Computed values

## intermetallic Hf<sub>3</sub>Ir<sub>2</sub>Au<sub>3</sub> (space group P-62m, No. 189), palladium-on-gold substitution, site fraction 1/9
DFT-r2SCAN results
lattice constant a: 7.281 Å
lattice constant c: 3.167 Å
mean distance from the doped site to its 12 nearest neighbours: 2.985 Å
change in volume per atom: -0.443 %

## SrAgBiSe3 (space group P21/m), (010) surface, 8.4 Å film
DFT-HSE06 results
mean distance to the nearest neighbour: 2.717 Å
distance between the film's outermost nuclei: 9.044 Å
shortest distance between two atoms: 2.486 Å

## calcium lanthanum bismuth oxide (Ca<sub>2</sub>LaBiO<sub>6</sub>) (space group R-3, No. 148), (11-20) facet, 6.0 Å thick
DFT-r2SCAN results
ionization potential: 5.81 eV

## Pt4Pd3 (space group Immm), (010) surface, 9.8 Å film
DFT (LDA) results
remark: doubtful: it includes the strain energy of another functional's geometry
surface energy: 2.48 J/m²

## ZrSSe (space group Pmn21), sheet, 3 layers
DFT (LDA) results
calculated band gap: 0.56 eV
expt.: ZrSSe (P-3m1): band gap 1.46 eV (single crystal, n-type, approximate)

## intermetallic ZrCoZnIn (space group F-43m, No. 216), neutral indium on the zinc site, 32-atom supercell
DFT-PBEsol results
density of states within about 0.4 eV of the Fermi level: 0.379 states/eV per atom

## intermetallic Mg<sub>5</sub>Pd<sub>4</sub>In<sub>4</sub> (space group I4/m, No. 87), (110) facet, 8.6 Å thick
DFT-HSE06 results
work function: 3.94 eV

## Zr2Mo3Si4 (space group P21/c)
DFT-r2SCAN results
density of states within about 0.4 eV of the Fermi level: 0.548 states/eV per atom

## intermetallic Ru<sub>2</sub>NiCu (space group P4/mmm, No. 123), manganese-on-copper substitution, site fraction 1/9
MS-B86bl results
remark: doubtful: it includes the strain energy of another functional's geometry
substitution energy: -0.88 eV

## barium platinum silicide (BaPtSi<sub>3</sub>) (space group I4mm, No. 107), (100) facet, 6.6 Å thick
DFT-HSE06 results
calculated band gap: 0.00 eV
expt.: bulk BaPtSi3 (BaNiSn3 type, I4mm): band gap 0 eV (a metal, no gap)

## Ga<sub>6</sub>P<sub>2</sub>As<sub>3</sub>Sb (space group Cm, No. 8)
mBEEF results
calculated smallest direct gap: 0.708 eV

## CaFe<sub>2</sub>SiP, (100)-oriented film, ~8 Å thick
vdW-DF-cx results
work function: 3.61 eV

## ordered Mg<sub>1.5</sub>Zn<sub>1.5</sub>Ga (space group Cmcm, No. 63)
DFT-PBEsol results
density of states within about 0.4 eV of the Fermi level: 0.297 states/eV per atom

## Ag<sub>3</sub>AsSe<sub>4</sub> (space group Pmn2<sub>1</sub>, No. 31)
DFT-r2SCAN results
lattice constant a: 8.084 Å
lattice constant b: 7.423 Å
lattice constant c: 6.750 Å
density: 5.858 g/cm³
mean distance to the nearest neighbour: 2.453 Å
shortest distance between two atoms: 2.356 Å

## ilmenite-type ZnTiO<sub>3</sub>, lead-on-titanium substitution, site fraction 1/8
DFT-HSE06 results
calculated widest gap near the Fermi level: 4.229 eV
calculated gap between filled and empty levels: 4.229 eV
expt.: undoped ZnTiO3 (R-3): band gap 3.1 eV

## InAl3As4 (space group P3m1), neutral Al-on-In antisite, 32-atom cell
DFT-r2SCAN results
calculated widest gap near the Fermi level: 1.682 eV
calculated gap between filled and empty levels: 1.682 eV

## niobium phosphide (NbP) (space group P2<sub>1</sub>/m, No. 11)
DFT-r2SCAN results
density of states within about 0.4 eV of the Fermi level: 0.490 states/eV per atom

## ruthenium aluminum phosphide (Ru<sub>2</sub>AlP) (space group Cmcm, No. 63), (100) facet, 7.7 Å thick
PET-MAD-S 1.6 (machine-learned potential) results
surface energy: 2.23 J/m²

## Cs2Cu3HfF12 (space group R-3m)
r2SCAN0 results
remark: not the ground state; doubtful
calculated widest gap near the Fermi level: 6.081 eV

## lead tin mercury selenide (Pb<sub>3</sub>Sn<sub>2</sub>HgSe<sub>6</sub>) (space group P-1, No. 2), gold-on-lead substitution (site 2 of 2), site fraction 1/9
DFT-r2SCAN results
remark: doubtful: this method may have relaxed the cell to another structure than the given one
density of states within about 0.4 eV of the Fermi level: 0.227 states/eV per atom

## beryllium thallium bromide (BeTlBr<sub>3</sub>) (space group C2/m, No. 12), (001) facet, 5.4 Å thick
r2SCAN+rVV10 results
electron affinity: 2.72 eV

## Y<sub>6</sub>AsSe<sub>5</sub> (space group C2/m, No. 12), neutral oxygen interstitial, relative to the pure elements, supercell of 36 atoms
DFT-PBEsol results
formation energy: -3.95 eV

## PtAu4Ag (space group Cmmm), neutral Au-on-Pt antisite, 36-atom cell, from the pure elements
r2SCAN+D3(BJ) results
formation energy: -0.13 eV

## magnesium nickel oxide (Mg<sub>5</sub>NiO<sub>6</sub>) (space group C2/m, No. 12), neutral hydrogen interstitial, 36-atom supercell
mBJ results
net spin moment of the cell: 5 μB
largest spin moment on one atom: 1.774 μB

## hafnium titanium carbide (Hf<sub>2</sub>Ti<sub>6</sub>C<sub>5</sub>) (space group Cm, No. 8), neutral titanium on the hafnium site (4-fold site), 26-atom supercell
optPBE-vdW results
density of states within about 0.4 eV of the Fermi level: 0.520 states/eV per atom

## intermetallic ScZrCu<sub>10</sub> (space group Pmmm, No. 47)
DFT-HSE06 results
density of states within about 0.4 eV of the Fermi level: 0.488 states/eV per atom

## Ga<sub>4</sub>AlBN<sub>4</sub>Sb<sub>2</sub> (space group Cm, No. 8)
DFT-HSE06 results
remark: doubtful: it includes the strain energy of another functional's geometry
formation energy: -0.05 eV per atom

## intermetallic Nb<sub>5</sub>Ir<sub>4</sub>Pd (space group P4/mmm, No. 123), (110) facet, 4.0 Å thick
DFT-HSE06 results
work function: 4.17 eV

## tetragonal InTe, antimony-on-indium substitution (4-fold site), site fraction 1/16
PBE0 results
remark: doubtful
calculated widest gap near the Fermi level: 0.814 eV
calculated gap between filled and empty levels: 0.814 eV
expt.: undoped InTe (tetragonal TlSe-type, I4/mcm): band gap 0.4 eV (77 K, scanning tunnelling spectroscopy)

## MgLaPd2Al (space group P4/nmm), (100) surface, 6.4 Å film
WC results
density of states within about 0.2 eV of the Fermi level: 0.660 states/eV per atom

## Pu<sub>2</sub>O<sub>2</sub>S (space group P-3m1, No. 164)
PBEsol+U results
largest spin moment on one atom: 5.070 μB

## calcium manganese ruthenium silicide (CaMnRuSi<sub>2</sub>) (space group I-4m2, No. 119)
DFT-r2SCAN results
density of states within about 0.4 eV of the Fermi level: 0.452 states/eV per atom
spin polarisation near the Fermi level: -13.19 %
largest spin moment on one atom: 3.154 μB